Computed values

A chemically disordered alloy of Ca3SrIrO6 (space group R-3c) was studied in r2SCAN, where its volume equals 13.3 Å³ per atom. BaAg2SiSe4 (space group I-42m) was studied in r2SCAN+rVV10, where its volume equals 25.7 Å³ per atom. CeRb2Br8 (space group C2/m) was studied in r2SCAN+rVV10, where its volume equals 40.3 Å³ per atom. Within r2SCAN+U, a chemically disordered alloy of Ta2V0.5Cr0.5O6 (space group P42/mnm) is found to have a volume of 11.6 Å³ per atom. A chemically disordered alloy of V0.875Ti0.125O2 (space group Pmma) was studied in r2SCAN+U (remark: The cell didn't keep the structure that is given, since the atoms of one kind of site moved 0.17 Å together, so its values are those of a distorted form), where its volume equals 9.9 Å³ per atom. Within r2SCAN+rVV10, a chemically disordered alloy of AgGaTe0.2S1.8 (space group I-42d) is found to have a volume of 22.0 Å³ per atom. Within r2SCAN, a chemically disordered alloy of Sc2Ge1.5Si0.5O7 (space group C2/m) is found to have a volume of 12.2 Å³ per atom. PbKAsF6 (space group P3) was studied in r2SCAN+rVV10, where its volume equals 15.4 Å³ per atom. Within r2SCAN+rVV10, a chemically disordered alloy of Sn0.625Mn0.375S (space group Pnma) (remark: The cell didn't keep the structure that is given, since its atoms moved up to 1.2 Å from their sites and it was strained by 8%, so its values are those of a distorted form) is found to have a volume of 23.2 Å³ per atom. Within r2SCAN+rVV10, a random alloy of Ga0.489Al0.511Sb (space group F-43m) is found to have a volume of 28.8 Å³ per atom. Within r2SCAN, a chemically disordered alloy of Ta0.5V1.5O5 (space group C2/c) is found to have a volume of 10.7 Å³ per atom. Within r2SCAN, a chemically disordered alloy of Sr1.1Ba1.9V2O8 (space group R-3m) is found to have a volume of 15.2 Å³ per atom. Within r2SCAN, Ba4Nb2O9 (space group P63/m) is found to have a volume of 17.7 Å³ per atom. Within r2SCAN, a random alloy of LaCu1.5Rh0.5Si2 (space group I4/mmm) is found to have a volume of 17.2 Å³ per atom. Within r2SCAN, Aurivillius-phase barium bismuth niobate is found to have a volume of 13.7 Å³ per atom. GaHg2CuS4 (space group I-4) was studied in r2SCAN, where its volume equals 22.0 Å³ per atom. Within r2SCAN, a chemically disordered alloy of Cu2HgSiSe2.5S1.5 (space group Pmn21) is found to have a volume of 21.2 Å³ per atom. PdNa2F6 (space group P321) was studied in r2SCAN, where its volume equals 14.0 Å³ per atom. A chemically disordered alloy of GdTa0.25Nb0.75O4 (space group C2/c) was studied in r2SCAN, where its volume equals 12.7 Å³ per atom. iron(II) tantalate (FeTa2O6) (space group P42/mnm) was studied in r2SCAN+U, where its volume equals 11.6 Å³ per atom. When it is measured, the volume is 11.52 Å³/atom (diffraction). Sr6YMnB6O18 (space group P-1) was studied in r2SCAN+U, where its volume equals 12.3 Å³ per atom. Within r2SCAN, P2Se2O9 (space group Cc) is found to have a volume of 11.9 Å³ per atom. Within r2SCAN+rVV10, Ag2HgSnSe4 (space group Pmn21) is found to have a volume of 27.6 Å³ per atom. Experiment gives it a volume of 27.13 Å³/atom (diffraction). Within r2SCAN+rVV10, LiSbAt4 (space group C2/m) is found to have a volume of 38.7 Å³ per atom.